V2WNb2C5 (space group R-3m, #166) | GGA-PBE | N(E) within ~0.2 eV of EF: 0.532 states/eV per atom
ordered In0.5Al0.5 (space group R-3m, #166) | SCAN | N(E) within ~0.2 eV of EF: 0.422 states/eV per atom | mean magnitude of the group velocity on the Fermi surface: 14.27 10⁵ m/s
Ta2VSi6 (space group C222, #21) | optB88-vdW | N(E) within ~0.2 eV of EF: 0.396 states/eV per atom
FePtPdNi (space group Pmmm, #47) | GGA-PBEsol (remark: doubtful) | N(E) within ~0.2 eV of EF: 0.821 states/eV per atom
L10-ordered MnGa | LDA | N(E) within ~0.2 eV of EF: 0.443 states/eV per atom | mean magnitude of the group velocity on the Fermi surface: 5.371 10⁵ m/s | degree of spin polarisation around EF: -25.84 % | largest atomic spin magnetic moment: 2.569 Bohr magnetons
fluorite-type NiSi2, P = 16 GPa | rSCAN | N(E) within ~0.2 eV of EF: 0.252 states/eV per atom | mean magnitude of the group velocity on the Fermi surface: 6.364 10⁵ m/s
ordered Si0.5Ge0.25Sn0.25 (space group P3m1, #156), +1.5% [0001] uniaxial strain, lateral dimensions fixed | r²SCAN | N(E) within ~0.2 eV of EF: 0.071 states/eV per atom | strain energy: 2.622 meV atom⁻¹ | tension-positive uniaxial stress: 2.380 GPa
CrFeB8 (space group P2/m), +2.4% biaxial strain in the (001) plane, other dimensions held | LDA (remark: doubtful: the average over energy may be far from the value at the Fermi level itself, and can even change the other way) | N(E) within ~0.2 eV of EF: 0.207 states/eV per atom
WTeS6 (space group R-3, #148) | GGA-PBEsol | N(E) within ~0.2 eV of EF: 0.507 states/eV per atom
Pd (space group Fm-3m) | r²SCAN | N(E) within ~0.2 eV of EF: 2.077 states/eV per atom | mean magnitude of the group velocity on the Fermi surface: 2.879 10⁵ m/s | isotropic shear modulus μ (Hill approximation): 41.23 GPa | modulus of elasticity (Hill average): 115.2 GPa | second-order elastic constant C11: 216.4 GPa | second-order elastic constant C12: 170.7 GPa; vs experiment: shear modulus 44 GPa (ultrasonic pulse-echo overlap), Young's modulus 112 GPa (fcc, 298 K), C11 227.1 GPa (fcc, 298 K), C12 176.04 GPa (single crystal, 300 K)
ordered Sn0.5Ge0.5 (space group Fmmm, #69) | r²SCAN | N(E) within ~0.2 eV of EF: 0.343 states/eV per atom | mean magnitude of the group velocity on the Fermi surface: 9.613 10⁵ m/s
MoRu2 (space group Fd-3m) | rSCAN | N(E) within ~0.2 eV of EF: 1.357 states/eV per atom
TiTa2NbN4 (space group P2/m, #10), P = 1.5 GPa | GGA-PBE | N(E) within ~0.2 eV of EF: 0.432 states/eV per atom
MnMg2In (space group Fm-3m, #225) | GGA-PBE | N(E) within ~0.2 eV of EF: 0.642 states/eV per atom | mean magnitude of the group velocity on the Fermi surface: 5.365 10⁵ m/s | degree of spin polarisation around EF: -46.25 % | isotropic shear modulus μ (Hill approximation): 12.90 GPa | modulus of elasticity (Hill average): 35.51 GPa | second-order elastic constant C11: 48.80 GPa
ordered VW0.5Mo0.5 (space group Fm-3m, #225) | GGA-PBE | N(E) within ~0.2 eV of EF: 0.754 states/eV per atom | mean magnitude of the group velocity on the Fermi surface: 5.871 10⁵ m/s
CoNiGeSi (space group Pmn2_1, #31), (001) plane strained biaxially by -1.2% | GGA-PBEsol | N(E) within ~0.2 eV of EF: 0.394 states/eV per atom